Calculated properties

At the r2SCAN+D3(BJ)-ATM level, AuGeTaO5 [C2/c] shows a CBM effective mass of 0.57 m_0.
At the PET-MAD-S 1.6 (machine-learned potential) level, NaLaO2 [R3m] (remark: without LO-TO splitting) shows a highest optical phonon frequency at Γ of 409 cm⁻¹.
As measured, Al0.5In0.5N (alloy, wurtzite, P63mc) has an optical gap of 2.56 eV (film, sputtered on sapphire, degenerate n-type 10^20-10^21 cm-3, Burstein-Moss shifted). According to HSE06, InAlN2 [R3m] (under biaxial strain of +3% in the (10-10) plane) has a theoretical bandgap of 1.54 eV.
At the PBEsol level, monoclinic YNbO4 shows a ΔH_f of -3.25 eV per atom.
According to PET-MAD-S 1.6 (machine-learned potential), Fr2SnCl4 [I4/mmm] has a lowest q = 0 optical phonon frequency ν_opt (minus sign if imaginary) of 30.15 cm⁻¹.
Experimentally, unstrained MgTiO3 (R-3) has a highest zone-centre phonon of 714 cm⁻¹ (powder, 293 K, Raman spectroscopy). According to PBEsol, LiNbO3-type MgTiO3 [R3c] (-1% uniaxial strain along [11-20]) (remark: without LO-TO splitting) has a highest optical phonon frequency at Γ of 785 cm⁻¹.
At the r2SCAN level, SrGe2 [R-3m] (remark: doubtful) shows a resistivity ρ at 300 K of 51.9 micro-ohm cm.
At the MACE-MPA-0 (machine-learned potential) level, KBa2BiO5 [Immm] ((010) plane strained biaxially by -3%, remaining dimensions unchanged) shows an E_strained − E_unstrained of 20.34 meV atom⁻¹ and an average in-plane stress (σ_xx + σ_yy)/2 (tensile > 0) of -5.830 GPa.
At the GW (G0W0@r2SCAN) level, KZnHgGaSe4 [I-4] shows a theoretical bandgap of 1.28 eV.
According to HLE17, GaSiIO6 [P312] has a CBM effective mass of 0.55 m_0.
At the PBEsol level, VSi3C4 [Cm] shows a ΔH_f of -0.02 eV per atom.
At the SevenNet-l3i5 (machine-learned potential) level, CrMo2Co6Zn3 [Cmmm] (remark: without LO-TO splitting) shows a highest optical phonon frequency at Γ of 266 cm⁻¹.
According to SevenNet-0+D3(BJ) (machine-learned potential), BeHg3S2Se2 [Fmm2] (under biaxial strain of -1% in the (001) plane) (remark: without LO-TO splitting) has a highest optical phonon frequency at Γ of 496 cm⁻¹.
At the HSE06 level, NaIrF6 [R-3] (uniaxially strained by +3% along [1-100]) shows a highest spin magnetic moment among all atomic sites of 1.400 μ_B.
At the MACE-MPA-0 (machine-learned potential) level, BiAuOSe [Cmme] (on the lattice of YAuOSe) (remark: without LO-TO splitting) shows a highest optical phonon frequency at Γ of 410 cm⁻¹.
According to PBEsol, ZnIn2 [I4/mcm] has a ΔH_f of 0.03 eV per atom.
At the PBEsol+D3(BJ) level, InAl3N4 [Amm2] (under biaxial strain of +3% in the (001) plane) shows a theoretical bandgap of 1.88 eV.
According to PET-OMat-S (machine-learned potential), ZrRuNiZn [Pmmm] has a polycrystalline shear modulus in the Voigt-Reuss-Hill approximation of 67.25 GPa, an isotropic Young's modulus in the Voigt–Reuss–Hill (VRH) scheme of 177.3 GPa, a Poisson's ratio from the Hill-averaged bulk and shear moduli of 0.318, a polycrystalline longitudinal elastic wave velocity v_l of 5.337 km s⁻¹, a v_t (polycrystal) of 2.755 km s⁻¹ and a Debye temperature from elastic wave velocities of 373.9 K.
At the PBEsol level, MgRuCuSi [F-43m] shows an elastic stiffness c44 of 68.66 GPa, a ħω_p (directional average) of 6.228 eV, a mean ρ_0 × λ over crystal directions of 8.773 10⁻¹⁶ Ω m², a Poisson's ratio from the Hill-averaged bulk and shear moduli of 0.388, a polycrystalline longitudinal elastic wave velocity v_l of 5.570 km s⁻¹ and a v_t (polycrystal) of 2.380 km s⁻¹.
According to PET-OMat-S (machine-learned potential), Mg2GeSiSb4 [I-4] (remark: without LO-TO splitting) has a highest optical phonon frequency at Γ of 318 cm⁻¹.
At the r2SCAN level, Pd5Sn [R32] shows a mass density of 11.52 g/cm³, a mean nearest-neighbor separation of 2.790 Å, a lattice parameter a of 4.839 Å, a c-axis length of 13.88 Å and an average distance from the Pd site to its 12 nearest neighbors of 2.807 Å.
At the r2SCAN level, Al2PSb [P3m1] (-1.5% uniaxial strain along [11-20]) shows an E_strained − E_unstrained of 1.899 meV atom⁻¹ and a uniaxial stress (+ tensile, − compressive) of -1.641 GPa.
According to MS-PBEl, Zr3Mo [Cmmm] has a density of states N(E) averaged over approximately E_F ± 0.2 eV of 1.228 states/eV per atom.
According to SevenNet-0 (machine-learned potential), CaGa3Al [I4mm] has a lowest q = 0 optical phonon frequency ν_opt (minus sign if imaginary) of 42.82 cm⁻¹.
According to PBEsol, Na2ZnSiSe4 [I-42m] has a V/N of 22.0 Å^3/atom.
At the r2SCAN level, CsCdSb [P63/mmc] shows a ΔH_f of -0.53 eV per atom.
According to r2SCAN, LiGaSSe [I212121] has a ΔH_f of -1.13 eV per atom.
At the LDA level, HgCdSe2 [Pmc21] (remark: doubtful: it includes the strain energy of another functional's geometry) shows a ΔH_f of -0.33 eV per atom.
According to r2SCAN, LaInS2 [R-3m] has a lowest q = 0 optical phonon frequency ν_opt (minus sign if imaginary) of 37.49 cm⁻¹.
At the HSE06 level, monoclinic wolframite-type CuWO4 ((010) plane strained biaxially by +3%, remaining dimensions unchanged) (remark: not the ground state; doubtful: two programs disagree under PBEsol) shows a mean nearest-neighbor separation of 1.866 Å, a smallest first-neighbour distance of tungsten of 1.766 Å and a longest center-to-vertex distance in the W coordination polyhedron of 2.148 Å.
At the LDA level, RhNi2Mg3 [P4/mmm] shows a density of states N(E) averaged over approximately E_F ± 0.2 eV of 0.374 states/eV per atom.
At the HSE06 level, BaRhGeSi2 [I4mm] shows a ΔH_f of -0.61 eV per atom.